We ran optB88-vdW on alpha-C3Mg2 and found that its calculated energy gap is 1.69 eV.
When AgAsIn2S2 (I-4m2, tetragonal) (at 1 GPa) is calculated with HSE06 hybrid DFT, the calculated energy gap is 0.84 eV.
We ran HSE06 hybrid DFT on Cd2SnO4 (Pbam) (+2.25% uniaxial strain along [001]) and found that its calculated energy gap is 2.02 eV.
When CdO3Sr2 (P-3m1, trigonal) is calculated with HSE12, the calculated energy gap is 4.01 eV.
We ran HLE17 on HfMg2O4 (Fd-3m, cubic) and found that its calculated energy gap is 5.77 eV.
When ordered Sn0.125Si0.875 (R3m, rhombohedral) (-3% biaxial strain in the (0001) plane) is calculated with revM06, the calculated energy gap is 1.07 eV.
When AlAsO4 (Cmmm, orthorhombic) is calculated with r2SCAN meta-GGA, the calculated energy gap is 2.32 eV.
Experiment gives Ca3GeO (Imma) an optical gap of 0.8 eV (from a Tauc plot for a direct gap, at room temperature, by diffuse reflectance, on a pressed powder). We ran HSE06 hybrid DFT on Ca3GeO (Imma, orthorhombic) and found that its calculated energy gap is 0.62 eV.
Experimentally, unstrained BP (F-43m) has a band gap of 2.1 eV. When cubic BP (-3% biaxial strain in the (110) plane) is calculated with GFN1-xTB (tight binding), the calculated energy gap is 1.67 eV.
We ran r2SCAN meta-GGA on Ge2NiRuSr (I-4m2, tetragonal) and found that its calculated energy gap is 0.00 eV.
When ordered In0.25Al0.75As (I-42m, tetragonal) (on the lattice of InAl3P4) is calculated with PBEsol+D3, the calculated energy gap is 1.35 eV.
We ran HSE06 hybrid DFT on HfS4Sc2 (Cmmm, orthorhombic) and found that its calculated energy gap is 0.00 eV.
When In5AlP4As2 (P3m1) (+2.4% biaxial strain in the (0001) plane) is calculated with evGW0@r2SCAN, the calculated energy gap is 1.13 eV.
We ran HSEsol on Mg3CdSSeTe2 (Cm) (at 4 GPa) and found that its calculated energy gap is 2.42 eV.
When NiPtTe4 (P2/m, monoclinic) is calculated with vdW-DF-C09, the calculated energy gap is 0.00 eV.
We ran GGA-PBEsol on Al3AsInP3 (Pm, monoclinic) (on the lattice of GaAl3P3As) and found that its calculated energy gap is 1.26 eV.